Calculated properties

r2SCAN meta-GGA gives Ga₃NbPt₁₂ (space group P4/mmm) a mass density of 18.12 g/cc, an E_compound − E_competing phases of 2 meV per atom, a cohesive energy per atom of 5.74 eV per atom and a DOS(EF) of 0.48 per eV per atom. r2SCAN+rVV10 predicts that Na2HfGeO5 (space group P21/c) has an atomic volume of 13 Å^3/atom. r2SCAN meta-GGA predicts that GeIrK (space group P4/nmm) has an atomic volume of 24 Å^3/atom. r2SCAN meta-GGA predicts that N₅Sb₃Sc₆ (space group P3̄m1) has an average surface energy of the equilibrium crystal shape of 0.42 J/m^2, a percentage of total facet area from the dominant form in the equilibrium morphology of 71 %, a flatness of the equilibrium crystal shape of 4.74 and an elongation of the Wulff polyhedron of 1. r2SCAN meta-GGA predicts that K₂MgO₄Si (space group Pca2₁) has an incompressibility of 65 GPa. r2SCAN meta-GGA gives F₁₈Ga₃K₄Li₃Tl₂ (space group Immm) a calculated lowest direct bandgap of 5.82 eV. r2SCAN meta-GGA predicts that LiSr2TeF3 (space group P4/nmm) has a net magnetization of 0.0 μ_B/atom. r2SCAN meta-GGA gives CSi (space group P3) an E_form of -0.3 eV per atom. When CSi (β, F-43m) is measured, the formation enthalpy is -65 kJ/mol (298.15 K). r2SCAN meta-GGA gives KO₈Ta₃ (space group Cmcm) an atomic volume of 15 Å^3/atom. r2SCAN meta-GGA gives the (111) surface of Mn2C (space group Pnnm) a WF of 4.3 eV. r2SCAN meta-GGA predicts that the (12-32) surface of TaNi4Be (space group R3m) (no spin) has a specific surface energy of 2.8 J/m^2. r2SCAN+U ΔSCF, scaled to measurement gives Al₂CaLi₂MgN₄ (space group P1̄) an est. first 4f-to-5d transition energy of Ce(III) in absorption of 1.87 eV. DFT (PBEsol) gives Cs₇Ir₆LaO₂₁ (space group P6₃/mmc) an E_form of -1.3 eV per atom. r2SCAN meta-GGA predicts that HfSb₂Sr (space group R3̄m) has a shear modulus G of 34 GPa and an E-modulus of 85 GPa. r2SCAN meta-GGA gives claudetite II (As2O3) (space group P21/c) an atomic volume of 16 Å^3/atom. In the lab, it shows a volume of 15.41 Å³/atom (diffraction). HSE06 hybrid DFT gives BaGd₂NiO₅ (space group Immm) a calculated lowest direct bandgap of 3.79 eV.